First-principles data

cubic Co7V4Ge6 (space group Im-3m) was studied in MACE-MPA-0 (machine-learned potential) (remark: without LO-TO splitting), where its ω_max(Γ) equals 289 cm^-1. Within LDA, rock-salt MgS (ε_biax = -2% in the (001) plane) (remark: without LO-TO splitting) is found to have an ω_max(Γ) of 301 cm^-1. In experiments on unstrained MgS (Fm-3m), the highest zone-centre phonon is 240 cm⁻¹ (infrared spectroscopy). Within MACE-MPA-0 (machine-learned potential), Ag2TaNbO6 (space group R-3) (remark: without LO-TO splitting) is found to have an ω_max(Γ) of 868 cm^-1. monoclinic ordered In0.5Al0.5N (space group Cm) was studied in PET-OMat-S (machine-learned potential) (remark: without LO-TO splitting), where its ω_max(Γ) equals 730 cm^-1. tetragonal Hf2MgCaP4 (space group P4/mmm) was studied in MACE-MPA-0 (machine-learned potential) (remark: without LO-TO splitting), where its ω_max(Γ) equals 386 cm^-1. trigonal Cu6SeS5 (space group P3m1) was studied in PET-OMat-S (machine-learned potential) (remark: without LO-TO splitting), where its ω_max(Γ) equals 426 cm^-1. Within LDA, AlAs (at a pressure of 1 GPa) (remark: without LO-TO splitting) is found to have an ω_max(Γ) of 365 cm^-1. When AlAs (zinc blende, F-43m) at ambient pressure is measured, the highest zone-centre phonon is 363 cm⁻¹ (Raman). rhombohedral NbTiCSi (space group R3m) was studied in PET-OMat-S (machine-learned potential) (remark: without LO-TO splitting), where its ω_max(Γ) equals 632 cm^-1. NiAl2 (space group P-3m1) (+0.5% biaxial strain in the (0001) plane) was studied in MEAM (force field) (remark: without LO-TO splitting), where its ω_max(Γ) equals 319 cm^-1. Within PET-OMAD-S (machine-learned potential), TaSi5C6 (space group R3) (remark: without LO-TO splitting) is found to have an ω_max(Γ) of 802 cm^-1. Within PET-OMAD-S (machine-learned potential), WMo2 (space group P-3m1) (+2.4% uniaxial strain along [0001], other dimensions held) (remark: without LO-TO splitting) is found to have an ω_max(Γ) of 224 cm^-1. monoclinic Ni5Fe3Mn2 (space group P2/m) was studied in MEAM (force field) (remark: doubtful: it relaxed to a cell whose proportions differ from the given one's by over 8%; without LO-TO splitting), where its ω_max(Γ) equals 280 cm^-1.